According to r²SCAN, the (321) surface of Nb5Si3 (I4/mcm) has a work function of 4.11 eV.
At the Boltzmann equation in r2SCAN level, ZnCu₂SiTe₂S₂ (Fmm2, orthorhombic) shows a share of the lattice thermal conductivity that is tunnelling between modes at 300 K by the Boltzmann equation in r2SCAN of 1.75 %, a ratio of the lattice thermal conductivity in r2SCAN at 300 K in the best direction to that in the worst of 1.3, a lattice thermal conductivity in r2SCAN at 300 K in the worst direction of 4.31 W/(m K), a mean width of the phonons, as a share of their frequency, in r2SCAN at 300 K of 2.7 % and a mean lattice thermal conductivity at 300 K by the Boltzmann equation in r2SCAN of 5.04 W/(m K).
According to r²SCAN, the (001) surface of Ni4GeSi3 (P21/m) (no spin) has a surface energy of 1.65 J/m2.
At the r²SCAN level, PdS₂ (palladium disulfide) (C2/c, monoclinic) shows a bulk modulus of 61 GPa.
At the r²SCAN level, Pd₅SbP (P4/mmm, tetragonal) shows a volume of 15.8 Å³/atom.
According to r²SCAN, the (10-10) surface of Mo₃V₃Si₂ (R32, rhombohedral) has a work function of 4.14 eV.
According to r2SCAN+U, wolframite-type magnesium tungstate has a net moment of 0.00 μB/atom.
At the r2SCAN, from the Fermi surface level, Hf₃Te₂ (I4/mmm, tetragonal) shows a mean plasma frequency of 3.07 eV.
At the r²SCAN level, the (211) surface of Nb6AlSb (Pm-3) shows a surface energy of 2.01 J/m2.
At the r²SCAN level, Co(SCN)2 (C2/m) shows an energy of formation of 0.14 eV/atom. Experiment gives it a formation enthalpy of 101 kJ/mol (298 K).
At the r²SCAN level, SnMo₃Nb₃Ge (R3, rhombohedral) shows a density of 9.41 g/cm³, an energy above competing phases of 20 meV/atom, a cohesive energy of 5.64 eV/atom and a states at Fermi level of 0.38 per eV per atom.
According to r2SCAN+rVV10, Bi₄P₆Se₁₈ (P2₁/c, monoclinic) has a shear modulus of 14 GPa and a Young's modulus of 35 GPa.
According to r2SCAN, for the best-conducting or the mean polarisation, B33 NiZr (Cmcm, orthorhombic) (remark: above a zero of ε1 at 0.79 eV that is too damped to count) has an energy of the lowest plasmon for the best-conducting or the mean polarisation of 15.49 eV.
At the r2SCAN+rVV10 level, NbTi₅C₃ (C2/m, monoclinic) shows a density of 5.12 g/cm³, an energy above competing phases of 45 meV/atom, a cohesive energy of 6.78 eV/atom and a states at Fermi level of 0.56 per eV per atom.
At the r²SCAN level, Ca₅Sb₂Te₂ (C2/m, monoclinic) shows a shear modulus of 16 GPa and a Young's modulus of 41 GPa.
According to r²SCAN, double perovskite barium zinc tungstate has a volume of 13.4 Å³/atom. When it is measured, the volume is 13.37 Å³/atom (diffraction).
According to HSE06, In₂Zn₂S₅ (R3m, rhombohedral) has a calculated band gap of 0.81 eV. Experimentally, In2Zn2S5 (R3m) has a band gap of 2.5 eV (IIIa, 300 K, direct, E perpendicular to c, reflection).
At the r²SCAN level, MgB₄ (magnesium tetraboride) (Pnma, orthorhombic) shows an energy of formation of -0.17 eV/atom. When it is measured, the formation enthalpy is -73.67 kJ/mol (calorimetry).
At the r²SCAN level, Hf3Zr (P63/mmc) shows a calculated band gap of 0.00 eV.
At the an optimally tuned hybrid with spin-orbit coupling level, zinc-blende ZnSe (F-43m) shows a calculated band gap of 2.89 eV. Measurements on it find a band gap of 2.6 eV (cubic).
At the r²SCAN level, monteponite (cadmium oxide) shows a density of 8.18 g/cm³, an energy above competing phases of -339 meV/atom and a cohesive energy of 3.21 eV/atom. In the lab, it shows a density of 8.238 g/cm³ and a cohesive energy of 3.2 eV per atom (rocksalt).
At the spin-polarised G0W0@r2SCAN level, BaMnTeO6 (P312) (start: r²SCAN) shows a margin from the conduction edge up to the lowest empty d level by G0W0 from r2SCAN of 0.00 eV.
At the r²SCAN level, PdBaS₂ (Cmcm, orthorhombic) shows a Debye mean of the sound speeds of 2.15 km/s, a highest sound speed in any direction of 4.25 km/s, a lowest sound speed in any direction of 1.22 km/s, an acoustic impedance of a polycrystal of 18.6 MRayl and a least lattice thermal conductivity at 300 K by Cahill's model of 0.47 W/(m K).
At the HSE06 level, ZnCd₃Se₄ (P-43m, cubic) shows a calculated least direct gap of 1.63 eV, a calculated band gap with spin-orbit coupling of 1.49 eV, a density of 5.43 g/cm³ and an energy above competing phases of 9 meV/atom.